DFT results

compound & measured & theory & result \\
\hline
CsCl-type TiFe & formation enthalpy -45 kJ/mol (298 K, solution calorimetry in liquid Al) & r²SCAN & E_form -0.2 eV atom⁻¹ \\
ZrC(100) contact to 1L-Bi₂Te₃ & - & r²SCAN+rVV10 & unrelaxed interfacial cleavage energy 0.536 J m-2; out-of-plane spacing between the 2D layer and the electrode 3.05 angstrom; contact work function 4.01 eV; vacuum-level shift ΔE_vac upon sheet adsorption 0.289 eV \\